Computed values

Formula	Space group	Case	Functional	Remark	Mean atomic volume [Å³/atom]	experiment
AlGa2N3	Imm2, orthorhombic	-	DFT (PBEsol)	-	11.1	-
TiPt2NiSi4	Pm, monoclinic	ε_[010] = +2.25%, uniaxial	DFT (PBE)	-	14.9	-
hedenbergite (CaFeSi2O6)	-	(100) in-plane biaxial strain of +1%	DFT (PBEsol)	-	11.2	unstrained CaFeSi2O6 (C2/c): volume = 11.25 Å³/atom (diffraction)
alpha-NaFeO2	R-3m	-	DFT (PBEsol)	not the ground state	10.5	NaFeO2 (Pna21): volume = 13.60 Å³/atom (diffraction)
In4P2AsSb	Pm, monoclinic	-	DFT (PBEsol)	-	28.3	-
TiNiCu2Al8	P422	-	EAM (force field)	-	16.7	-
Al4P3As	Amm2, orthorhombic	-	DFT (PBE)	-	21.5	-
ZrTiGe2	Pmma, orthorhombic	(001) in-plane biaxial strain of +1%	DFT (PBEsol)	-	17.2	-
InAlO2	I4mm, tetragonal	pressure: 8 GPa	PBE+D3(BJ)	-	14.2	-
cubic strontium molybdate(IV)	Pm-3m, cubic	-	DFT (PBE)	-	12.8	-
NdAlGe	I41md	-	SevenNet-l3i5 (machine-learned potential)	-	22.5	-
strontium titanate (SrTiO3)	Amm2, orthorhombic	ε_[001] = -3%, uniaxial	DFT (PBEsol)	-	11.7	unstrained SrTiO3 (Pm-3m): volume = 11.91 Å³/atom (diffraction)
W3Mo5N8	C2/m, monoclinic	ε_[001] = -1%, uniaxial	PET-OMat-S (machine-learned potential)	-	10.1	-
Hg2STe	P3m1, trigonal	-	revPBE+D3	-	29.9	-
InGaN2	P4/mmm, tetragonal	-	DFT (PBEsol)	-	11.2	-
BaTi3O6	R32, rhombohedral	-	SevenNet-l3i5 (machine-learned potential)	-	12.1	-
cubic indium arsenide	F-43m, cubic	(001) in-plane biaxial strain of -1%	SevenNet-l3i5+D3(BJ) (machine-learned potential)	-	28.4	unstrained InAs (F-43m): volume = 27.79 Å³/atom (diffraction)
MgZnO2	R-3m	-	PET-OMAD-S (machine-learned potential)	-	9.5	-
TiW	P21/m	+1.5% biaxial strain in the (001) plane	EAM (force field)	-	17.2	-
cubic perovskite rubidium calcium fluoride	-	-	DFT (PBEsol)	-	17.5	volume = 17.56 Å³/atom (diffraction)
PbTiO2Te	I4mm, tetragonal	pressure: 10 GPa	PET-OMAD-S (machine-learned potential)	-	15.6	-
GaAlSb2	P3m1, trigonal	-	DFT (r2SCAN)	-	29.1	-
Ta5TiN3	Cm, monoclinic	-	DFT (PBE)	-	13.3	-
Al2PCl	P3m1, trigonal	-	rev-vdW-DF2	-	28.0	-